Computed values

Crystal	Symmetry	Method	Mean atomic volume [Å³ per atom]	observed
B1 MgSe	-	PBE+D3(BJ)	20	-
YP	Fm$\bar{3}$m, No. 225	DFT-LDA	21	volume 22.57 Å³/atom (diffraction)